Calculated properties

When RhGeO4 in Cmmm is calculated with r2SCAN, the density of electronic states g(E) within roughly 0.2 eV on either side of the Fermi level is 0.480 states/eV per atom.
We ran BEEF-vdW on NbNi6Ga in P4/mmm, tetragonal and found that its formation enthalpy is -0.32 eV per atom.
When Ta2GaC in R3m, rhombohedral is calculated with rev-vdW-DF2, the density of electronic states g(E) within roughly 0.2 eV on either side of the Fermi level is 0.352 states/eV per atom and the Fermi-surface average of vF is 5.364 10⁵ m/s.
When AlInGa2N2As2 in Pm is calculated with PET-OMat-S (machine-learned potential), the average volume per atom is 17.9 Å³ per atom.
We ran PET-OMat-S (machine-learned potential) on Ta2Pb in I4/mmm, tetragonal and found that its lowest zone-center optical phonon frequency (negative if imaginary) is 113.3 cm-1.
We ran PBEsol on BaSe3 in Pc, monoclinic and found that its formation enthalpy is -1.03 eV per atom.
We ran PBEsol on BeZn2CdS4 in P-42m, tetragonal and found that its Debye temperature derived from elastic moduli is 351.3 K.
When ZnInPS in R3m (on the lattice of ZnGaPS) is calculated with DD-RSH-CAM, the calculated Eg (direct) is 2.154 eV.
We ran PBEsol on ordered In0.25Ga0.75As0.25P0.75 in R3m, rhombohedral and found that its calculated Eg (direct) is 0.765 eV.
We ran AM05 on Ag3Cd2BiO6 in C2/m (-3% biaxial strain in the (010) plane) and found that its density of electronic states g(E) within roughly 0.4 eV on either side of the Fermi level is 0.215 states/eV per atom.
We ran PBEsol on NbRuAs in F-43m, cubic and found that its polycrystalline shear modulus in the Voigt-Reuss-Hill approximation is 71.43 GPa, its E_VRH is 191.8 GPa, its elastic stiffness constant C11 is 279.3 GPa, its elastic stiffness constant C12 is 164.4 GPa and its elastic stiffness constant C44 is 82.64 GPa.
When ZrAuAl2 in P4/mmm is calculated with r2SCAN, the lowest zone-center optical phonon frequency (negative if imaginary) is 84.60 cm-1.
We ran TM on ZrSnO4 in I-4m2, tetragonal (ε_biax = +0.8% in the (001) plane) and found that its elastic strain energy is 1.064 meV/atom and its half-trace of the in-plane stress tensor (compression negative) is 1.796 GPa.
We ran HSE06 on LaPtAs in I4_1md, tetragonal (ε_biax = +3% in the (110) plane) and found that its average volume per atom is 23.3 Å³ per atom.
When HfIrCu in Cmcm, orthorhombic (ε_biax = -1.6% in the (010) plane) is calculated with PBEsol, the average volume per atom is 15.6 Å³ per atom.
When Rb2ZrCl6 in P-3m1, trigonal is calculated with r2SCAN, the formation enthalpy is -2.28 eV per atom.
When ordered W0.5Mo0.5Ge2 in C2/m, monoclinic is calculated with r2SCAN (remark: without LO-TO splitting), the maximum zone-center phonon frequency (no LO-TO splitting) is 270 cm-1.
We ran r2SCAN on NaAgF6 in R-3, rhombohedral (remark: doubtful: two programs disagree under PBEsol) and found that its a-axis lattice constant is 5.124 Å.
We ran BEEF-vdW on SnFe3Ge2 in P6/mmm, hexagonal (under uniaxial strain of -1% in the [11-20] direction) and found that its calculated energy gap is 0.00 eV.
When cubic RbTaO3 is calculated with r2SCAN+D3(BJ), the calculated Eg (direct) is 3.005 eV.
When La2PdCuGe2 in P-6m2, hexagonal is calculated with PBEsol, the ρ(300 K) is 75.1 μΩ cm.
We ran r2SCAN on Li2SiO3 in Cmc21 and found that its a-axis lattice constant is 9.354 Å, its cell length b is 5.354 Å, its length of lattice vector c is 4.654 Å, its density ρ is 2.564 g/cm³ and its average nearest-neighbor distance ⟨dNN⟩ is 1.718 Å. In the lab, it shows a = 9.36, b = 5.395, c = 4.675 Å (diffraction, on the paper's own axes) and a density of 2.48 g/cm³.
When ordered CdS0.2Se0.2Te0.6 in R3m, rhombohedral is calculated with MACE-MPA-0 (machine-learned potential), the average volume per atom is 33.3 Å³ per atom.
We ran HSE06 on Na3PSe4 in Pmn21 (remark: without LO-TO splitting) and found that its maximum zone-center phonon frequency (no LO-TO splitting) is 456 cm-1.
We ran PET-MAD-S 1.6 (machine-learned potential) on MgCd2Be2Te5 in I-4m2, tetragonal and found that its lowest zone-center optical phonon frequency (negative if imaginary) is 33.14 cm-1.
We ran SevenNet-0 (machine-learned potential) on Ag2HgGeS3Te in Cm (-1.5% biaxial strain in the (001) plane) and found that its elastic strain energy is 1.046 meV/atom and its half-trace of the in-plane stress tensor (compression negative) is -0.436 GPa.
When Ca2WSe5 in C2 is calculated with PBEsol (remark: doubtful), the mean clamped-ion dielectric constant is 10.80 and the directionally averaged long-wavelength refractive index is 3.287.
When CsAgOsO4 in I-4, tetragonal (in the CsNaOsO4 lattice) is calculated with DD-RSH-CAM, the calculated Eg (direct) is 3.756 eV.
When ZrSiC2 in P3m1, trigonal is calculated with PET-OMat-S+D3(BJ) (machine-learned potential), the formation enthalpy is -0.02 eV per atom.
When Nb3VZn2C2 in P3m1, trigonal is calculated with SevenNet-0 (machine-learned potential), the formation enthalpy is -0.41 eV per atom.
We ran r2SCAN on CdSiPBi in I2_12_12_1, orthorhombic (uniaxial strain ∥ [010]: +2.4%, transverse dimensions constant) and found that its average nearest-neighbor distance ⟨dNN⟩ is 2.495 Å, its shortest Cd nearest-neighbour distance is 2.684 Å and its maximum first-shell bond length around cadmium is 2.869 Å.
When In2BiSb in P-4m2, tetragonal is calculated with revTPSS (remark: doubtful: it includes the strain energy of another functional's geometry), the mixing enthalpy with respect to F-43m InSb and F-43m InBi is 5.198 meV/atom.